DFT results

| Formula | Symmetry | System | Functional | Remark | Result | experimental value |
|---|---|---|---|---|---|---|
| Ga2Ir3Ta2HfLi2As | Imm2 | - | HSE | - | computed E_g 1.56 eV | - |
| (10-17)-oriented Mo3WTe8 surface | R3m | - | r²SCAN+rVV10 | may be polar | γ_surf 0.56 J m⁻² | - |
| Mo2Se3S | P-6m2 | - | HSE | - | computed E_g 0.73 eV | - |
| La2B8O15 | P2/c | - | r²SCAN | - | volume per atom 8.7 Å³ per atom | - |
| HgSrO2 | R-3m | - | r²SCAN | - | volume per atom 20.2 Å³ per atom | HgSrO2 (P3221): volume = 20.14 Å³/atom (diffraction) |
| tetradymite-type Bi2TeSe2 | - | - | r²SCAN | - | formation enthalpy -0.34 eV atom⁻¹ | formation enthalpy = -128 kJ/mol |
| Heusler TiFe2Si | - | temperature: 600, doping: 21 | r²SCAN | - | N_v*K* at 600 K for an electron density of 10²¹ cm⁻³ 5.3; n-type power factor anisotropy at 600 K (best-axis peak over worst-axis value at the same doping) 1.0; p-type Fermi surface complexity factor N_v*K* (10²¹ cm⁻³, 600 K) 2.8; best-to-worst-axis S²σ ratio at 600 K, at the hole concentration that maximizes the best-axis S²σ 1.0 | - |
| HgAgPd2 | I4/mmm | - | GGA-PBEsol | - | bulk resistivity at room temperature 2.2 μΩ·cm | - |
| PbBa2 | Fm-3m | - | HSE | - | volume per atom 51.2 Å³ per atom | - |
| calcium metastannate | Cmcm | - | r²SCAN | - | mass per unit volume 5.64 g/cc; decomposition energy (negative if stable) 33 meV per atom; cohesive energy (E_coh) 5.24 eV atom⁻¹ | CaSnO3 (perovskite type, Pnma): density = 5.572 g/cm³ (X-ray cell volume) |
| Sc2TeSe2 | Immm | - | HSE06+D3 | - | total magnetic moment per atom 0.00 μB/atom | - |
| CrLaOS2 | Pnma | - | Boltzmann equation in r²SCAN | - | relative coherence contribution to the lattice thermal conductivity at 300 K (BTE, r2SCAN) 2.00 %; mean phonon Γ/ω at 300 K (r2SCAN BTE) 0.90 % | - |
| BiTlPt2Ra6 | Amm2 | - | r²SCAN+rVV10 | - | total magnetic moment per atom 0.00 μB/atom | - |
| (0001)-oriented Pt2Rh surface | P-3m1 | - | r²SCAN+rVV10 | - | γ_surf 1.95 J m⁻² | - |
| AgBa4As | R-3m | - | r²SCAN+rVV10 | the magnetic order is undecided | total magnetic moment per atom 0.13 μB/atom | - |
| NiCo3 | Pm-3m | - | phonons alone in PBEsol, with the spins held in order, at 300 K | - | phonon contribution to the electrical resistivity at 300 K 2.03 μΩ·cm; phonon-limited electron MFP at 300 K 67.3 nm | - |
| Cd3MgSe4 | P-43m | - | derived from AMSET without the carriers' screening of phonons (r²SCAN's bands fitted to HSE06's, with spin-orbit coupling), and from the phonons' Boltzmann equation (r²SCAN+rVV10) | - | figure of merit zT at 600 K and optimal hole doping, with κ_l scaled from its 300 K value 0.21 | - |
| Ti4Zn3MgO12 | R3 | temperature: 300 | HSE | - | lattice thermal conductivity along the most conductive direction at 300 K from the Boltzmann transport equation with HSE06 4.84 W/(m K); Tr(κ_L)/3 of the isotope-pure crystal at 300 K from the phonon Boltzmann equation with HSE06 4.57 W/(m K); 4-phonon scattering normalised by total scattering for heat-transporting modes at 300 K (phonon Boltzmann equation, HSE06 hybrid DFT) 9.1 %; phonon mean free path at 50% cumulative lattice thermal conductivity at 300 K (BTE, HSE06) 43.9 nm; κ_ph(300 K) along a from HSE06 Boltzmann transport calculations 4.40 W/(m K); BTE-calculated LTC along the b axis at 300 K using HSE06 4.40 W/(m K) | - |
| Cs2PdI2Cl4 | I4/mmm | - | r²SCAN+rVV10 | - | computed E_g 0.89 eV | - |
| MoWMgN4 | R3m | - | r²SCAN | - | total magnetic moment per atom 0.00 μB/atom | - |
| (1 1 0)-oriented Al2IrRe2 surface | I4/mmm | - | GGA-PBEsol | - | γ_surf 2.64 J m⁻² | - |
| Ga5Rh | I4/mcm | spin-orbit: if heavy | r²SCAN | - | logarithmic average phonon frequency ω_log in r2SCAN, including any spin-orbit correction 10.6 meV; r2SCAN London penetration depth λ_L in the clean limit, including any SOC correction 68 nm; r2SCAN superconducting coherence length in the clean limit, including any spin-orbit correction 53 nm; superconducting gap variation across the Fermi surface (r2SCAN, SOC-corrected where applicable) 30 %; λ⟨ω²⟩ (r2SCAN, with any SOC correction) 184 meV² | - |
| P2O5 | C2/c | (10-2) surface | r²SCAN | - | γ_surf 0.60 J m⁻² | - |
| CoAl(BO3)2 | R-3 | temperature: 300 | Boltzmann equation in r²SCAN+U | - | isotropically averaged lattice contribution to the thermal conductivity at 300 K (DFT+U, r2SCAN functional) 47.4 W/(m K); lattice thermal conductivity along the least conductive direction at 300 K (BTE, r2SCAN+U) 40.85 W/(m K); ratio of κ_ph along the most conductive direction to that along the least conductive (300 K, Boltzmann equation, r²SCAN+U) 1.24; average frequency-normalised phonon broadening at 300 K from r2SCAN+U Boltzmann transport calculations 0.48 %; κ_C/(κ_P + κ_C) at T = 300 K (r2SCAN+U phonon BTE) 0.60 % | - |